DFT results

Formula, Space group, Functional, Remark, Result, measured
α-boron suboxide, -, LDA, -, elastic stiffness coefficient c33 479 GPa; elastic stiffness coefficient c44 183 GPa; elastic stiffness coefficient c66 240 GPa, -
orthorhombic barium iodide, "Pnma, no. 62", "PET-OMat (a learned potential that was trained on PBE), at its own relaxed structure and not DFT's", -, enthalpy of formation -1.80 eV per atom, formation enthalpy -605 kJ/mol (PbCl2 type)
skutterudite rhodium triantimonide, -, r2SCAN, -, energy required to separate the solid into free neutral atoms 3.69 eV per atom, -
ErSi, Cmcm, vdW-DF-cx, -, cell volume per atom 20.5 Å³ per atom, volume 20.52 Å³/atom (diffraction)
perovskite Ni₃MgC, -, revPBE, -, total magnetic moment per atom 0.00 μ_B/atom, -
RuO2, P42/mnm, r2SCAN0, without LO-TO splitting, top zone-centre optical mode 826 1/cm, "highest zone-centre phonon 715 cm⁻¹ (rutile, B2g, highest of Raman-active modes only, Raman scattering)"
iridarsenite (iridium diarsenide), -, "HSE06, corrected for spin-orbit coupling", -, calculated VBM–CBM gap 1.39 eV, "optical gap 1.0 eV (300 K, direct, approximate)"
m-lithium zirconate, -, BEEF-vdW, -, cell volume per atom 10.4 Å³ per atom, -
ZrLa₂S₅, "Pnma, no. 62", r2SCAN0, -, lattice parameter along the a axis 11.587 Å; length of lattice vector b 8.200 Å; c-axis lattice parameter 7.429 Å, "a = 11.478, b = 8.201, c = 7.38 Å (100 K, diffraction, on the paper's own axes)"
fluorite-type SrCl2, Fm-3m, PBE+D3, -, lattice parameter along the a axis 6.958 Å, a = 7 Å (cubic)
Nb₄Ba₅O₁₅, "P3̄m1, no. 164", r2SCAN+D4, -, enthalpy of formation -3.26 eV per atom, -
CoGa2O4, Imma, r2SCAN+D3, in its own antiferromagnetic order, total magnetic moment per atom 0.00 μ_B/atom, -